When rhombohedral KNbO₃ (No. 160) is calculated with DFT (PBEsol), the computed band gap E_g is 2.2 eV.
We ran r2SCAN+U on monoclinic Fe₂Ti₂O₇ (No. 8) and found that its D_calc is 4.22 g/cm^3.
In the lab, PbS0.5Se0.5 (alloy, Fm-3m) shows a band gap of 0.33 eV (300 K). We ran r2SCAN+rVV10 on rhombohedral Pb₂SeS (No. 166) and found that its computed band gap E_g is 0.6 eV.
We ran r2SCAN+U on orthorhombic LiMnVO₄ (No. 74) and found that its total magnetic moment per atom is 0.0 μ_B/atom.
When cubic GaCl (No. 225) is calculated with DFT (PBE), the D_calc is 3.08 g/cm^3, the E_compound − E_competing phases is 90 meV/atom and the cohesive energy of the solid is 2.74 eV atom⁻¹.
We ran hybrid DFT (HSE06) on monoclinic MgZnO₂ (No. 8) and found that its total magnetic moment per atom is 0.0 μ_B/atom.
When monoclinic MnFeF₆ (No. 13) is calculated with r2SCAN+U, the maximum atomic magnetic moment μ_max is 4.03 μB, the magnetic polarization J is 0.00 T and the E(lowest non-FM order) − E(FM) is -63 meV per magnetic atom.
When mcbirneyite (Cu₃V₂O₈) is calculated with DFT (r2SCAN), the maximum atomic magnetic moment μ_max is 0.67 μB, the magnetic polarization J is 0.00 T and the E(lowest non-FM order) − E(FM) is -11 meV per magnetic atom.
We ran DFT (r2SCAN) on tetragonal FeRhAl₂ (No. 139) and found that its total magnetic moment per atom is 0.0 μ_B/atom.
We ran DFT (r2SCAN) on NaLiO (P213) and found that its cell volume per atom is 11 A^3/atom.
We ran r2SCAN+rVV10 on tetragonal K₂CuFeCl₆ (No. 128) and found that its maximum atomic magnetic moment μ_max is 3.83 μB, its magnetic polarization J is 0.00 T and its E(lowest non-FM order) − E(FM) is -67 meV per magnetic atom.
When Lu4Ga2O (I4/mmm) is calculated with DFT (r2SCAN), the B_0 is 86 GPa.
We ran DFT (r2SCAN) on Y2Co2Ga (Immm) and found that its maximum atomic magnetic moment μ_max is 1.53 μB, its magnetic polarization J is 0.29 T, its absolute DOS spin polarization at E_F is 21 % and its E(lowest non-FM order) − E(FM) is 53 meV per magnetic atom.
We ran r2SCAN+U on orthorhombic Na₂FeBr₄ (No. 65) and found that its maximum atomic magnetic moment μ_max is 3.68 μB, its magnetic polarization J is 0.00 T and its E(lowest non-FM order) − E(FM) is -1 meV per magnetic atom.
We ran r2SCANh on monoclinic Fr₂SiS₃ (No. 12) and found that its formation energy is -1.2 eV atom⁻¹.
When monoclinic LaCoN₃ (No. 12) is calculated with DFT (r2SCAN), the cell volume per atom is 16 A^3/atom.